Calculated properties

- Al4Sb3As (space group P-43m): LAK mean atomic volume 28.8 A^3/atom
- SnGeSiN4 (space group P2_1/m): PET-OMat-S (machine-learned potential) mean atomic volume 13.3 A^3/atom
- Co4GeSi3 (space group Amm2): MACE-MPA-0 (machine-learned potential) mean atomic volume 11.5 A^3/atom
- Na3Bi (space group Fm-3m): PET-OMat-S (machine-learned potential) mean atomic volume 28.7 A^3/atom
- InScO3 (space group R32): DFT-r2SCAN mean atomic volume 12.2 A^3/atom
- Zn3MgO4 (space group R3m): rigid-ion Morse (force field) mean atomic volume 11.8 A^3/atom
- C40 TaSi2 (space group P6_222): DFT-PBE mean atomic volume 14.7 A^3/atom [lab value: volume = 14.47 Å³/atom (diffraction)]
- In3AlO6 (space group R3): MACE-MPA-0 (machine-learned potential) mean atomic volume 11.9 A^3/atom
- GaIn2P3 (space group P3m1): DFT-r2SCAN mean atomic volume 23.9 A^3/atom
- Al2GaScP4 (space group Pm): DFT-PBEsol mean atomic volume 21.5 A^3/atom
- Ca2N (space group R-3m): DFT-r2SCAN mean atomic volume 24.1 A^3/atom [lab value: volume = 24.02 Å³/atom (298 K, diffraction)]
- ZrHfSrBaO6 (space group Pmmm): PET-MAD-S 1.6 (machine-learned potential) mean atomic volume 14.4 A^3/atom
- Cu2AuAsSe2S2 (space group Cmm2): PET-OMat-S (machine-learned potential) mean atomic volume 21.8 A^3/atom
- ZnBeO2 (space group P3m1): MACE-MPA-0 (machine-learned potential) mean atomic volume 9.6 A^3/atom
- HfZrO4 (space group P21/m): DFT-PBEsol mean atomic volume 10.9 A^3/atom
- PtWTa2Si2Ge2 (space group Pm): PET-OMat-S (machine-learned potential) mean atomic volume 15.8 A^3/atom